Simulation summary

Cs₂NaCoC₆N₆ in Fm3̄m | rSCAN | mean atomic volume: 19.9 Å³ per atom
Sr₂Ca₃Pt₂ in C2/m | DFT-PBEsol | lowest ω_opt(Γ) (< 0 if imaginary): 54.13 cm^-1
GdCoAl4 in Cmcm | PET-OMat-S (machine-learned potential) | G_VRH: 56.79 GPa | Hill-averaged Young's modulus: 140.1 GPa | Poisson's ratio from the Hill-averaged bulk and shear moduli: 0.233 | polycrystalline longitudinal sound velocity: 5.633 km/s | speed of sound (shear waves, polycrystal): 3.323 km/s | elastic Debye temperature θ_D: 422.7 K
Pt₄NiHg in P4/mmm | MACE-MPA-0 (machine-learned potential) | bulk modulus B: 204 GPa
MoCo₂Al in Fm3̄m | TM | mean atomic volume: 12.5 Å³ per atom
Hf4InC2Sb in P-6m2, at 2.5 GPa | DFT-HSE06 (remark: doubtful: the average over energy may be far from the value at the Fermi level itself, and can even change the other way) | density of states within about 0.2 eV of the Fermi energy: 0.248 states/eV per atom
Y₃Lu₃Ta₂O₁₄ in C2, [010]–[001] shear strain: +1.2% | HSE06@PBE | calculated E_gap: 5.53 eV
Cu2ScAlSe4 in I-42m | SevenNet-0 (machine-learned potential) | lowest ω_opt(Γ) (< 0 if imaginary): 42.12 cm^-1
FeCo₄Ni₈ in C2/m | DFT-PBEsol (remark: without LO-TO splitting) | top zone-centre optical mode: 289 cm^-1
L12 Fe3Pt in Pm-3m | OFR2 | mean atomic volume: 12.6 Å³ per atom; vs expt.: volume = 12.97 Å³/atom (diffraction)
Zr2CoGe2 in C2/m, at 10 GPa | DFT-r2SCAN | mean atomic volume: 15.8 Å³ per atom
Ag₂AlTlS₄ in I4̄ | DFT-r2SCAN | mean atomic volume: 23.3 Å³ per atom
C6H28N6S6Si2 in P-1 | DFT-PBEsol | bulk modulus B: 17 GPa
La₄ZnAg₂In in R3̄m | optB88-vdW (remark: doubtful: it includes the strain energy of another functional's geometry) | formation enthalpy: -0.32 eV/atom
C₂H₃AuClN in P2₁/m, pressure: 2 GPa | r²SCAN+D3(BJ) | d_max from Cl to its first coordination shell: 2.283 Å | volume change: -10.91 %
C6H6S6 in P21/c, at 1.5 GPa | DFT-r2SCAN | directionally averaged hole effective mass (harmonic mean): 4.146 m_e